Calculated properties

| formula | space group | theory | result | expt. |
|---|---|---|---|---|
| Ba8Sn2Sb | C2/m | r2SCAN | atomic volume 47.8 Å³ per atom | - |
| BaIr2F12 | P-1 | r2SCAN+rVV10 | average QTAIM atomic volume of Ba 22.6 Å³; average QTAIM atomic volume of Ir 10.7 Å³; average QTAIM atomic volume of F 13.3 Å³ | - |
| NiSnSb | Pmn2_1 | r2SCAN | electric field gradient (EFG) V_zz at nickel nuclei -2.41 ×10²¹ V/m²; asymmetry parameter of the electric field gradient at Ni 0.62; modulus of the nickel nuclear quadrupole coupling e²Qq/h 9.45 MHz; highest nuclear quadrupole resonance frequency of nickel 5.02 MHz; electric field gradient (EFG) V_zz at tin nuclei -13.0 ×10²¹ V/m²; asymmetry parameter of the electric field gradient at Sn 0.11 | - |
| Ba3ZnSi3 | Imm2 | r2SCAN | N(E_F) 0.21 per eV per atom | - |
| CoPt4Cu2 | Cmmm | r2SCAN | mean net atomic charge of Co from Bader analysis 0.68 e; mean net atomic charge of Pt from Bader analysis -0.33 e; mean net atomic charge of Cu from Bader analysis 0.32 e | - |
| C12H8CuIN2 | P-1 | r2SCAN+rVV10 | energy above the convex hull 197 meV/atom; E_coh 5.27 eV atom⁻¹; theoretical density 2.27 g/cm³; formation energy E_f calculated with spin–orbit coupling (SOC) -0.001 eV atom⁻¹ | - |
| Y5Au2 | C2/c | r2SCAN | N(E_F) 0.83 per eV per atom | - |
| Ba4Ir3O10 | P2_1/c | r2SCAN | N(E_F) 0.24 per eV per atom | - |
| Al2(Se2O5)(SeO3)2 | Pc | r2SCAN | effective mass of holes in a direction inclined at 6° to [101] 4.7 m_0; hole effective mass along [010] 8.7 m_0; effective mass of holes in a direction inclined at 11° to [10−1] 12 m_0 | - |
| K3InW2O9 | P-3m1 | r2SCAN | average electron effective mass 1.00 m_0 | - |
| Rb6AmO6 | R-3 | r2SCAN | americium site moment 3.38 μ_B | - |
| Cd5OS4 | I-4m2 | r2SCAN | bulk modulus K 67 GPa | - |
| Y4MgAgZn2 | R-3m | r2SCAN | reflectance (λ = 450 nm) 47 %; reflectance (λ = 550 nm) 50 %; reflectance (λ = 633 nm) 50 %; reflectance (λ = 650 nm) 50 % | - |
| YOF | P2_1/c | HSE06 | calculated E_gap 6.66 eV | YOF (R-3m): band gap 7.2 eV (powder) |
| Mg2Ag7Sn2 | C2/m | r2SCAN | width of the hyperbolic frequency range 0.00 eV; mean imaginary dielectric constant ε₂ due to interband transitions at wavelengths of 800 to 2500 nm 39 | - |
| Mg3PtIn | Pmmn | r2SCAN | reflectance (λ = 450 nm) 68 %; reflectance (λ = 550 nm) 69 %; reflectance (λ = 633 nm) 72 %; reflectance (λ = 650 nm) 72 % | - |
| LaNiAl9 | P63/mmc | r2SCAN | mean net atomic charge of La from Bader analysis 1.33 e; mean net atomic charge of Ni from Bader analysis -4.19 e; mean net atomic charge of Al from Bader analysis 0.32 e | - |
| BaPt2Sn | Pmmn | r2SCAN | N(E_F) 0.42 per eV per atom | - |
| CaZr2Pt2 | I4/mmm | r2SCAN | atomic volume 23.1 Å³ per atom | - |
| Sc3Rh4In | R-3m | r2SCAN | Im ε_inter at ħω = 3 eV 8.9; Im ε_inter at ħω = 5 eV 14 | - |
| C4H4F3LiO6S | P2_1/c | r2SCAN + spin-orbit coupling | valence-band spin splitting 0.00 meV; spin-splitting coefficient α_VB 0.00 eV Å; conduction-band spin splitting Δ_c 0.00 meV; k-linear conduction-band spin-splitting coefficient 0.00 eV Å | - |
| MgTa2O6 | Pbcn | r2SCAN | per-atom electron population of the occupied Ta(5d) states 2.3; Ta 5d-band center vs. VBM (occupied states) -3.41 eV; per-atom electron population of the occupied O(2p) states 5.0; O 2p-band center vs. VBM (occupied states) -2.14 eV | - |
| Ca4Sb2Te | I-42d | r2SCAN+rVV10 | average electron effective mass 1.40 m_0 | - |
| Sr6RhGa | Amm2 | r2SCAN | ΔH_f -0.19 eV atom⁻¹ | - |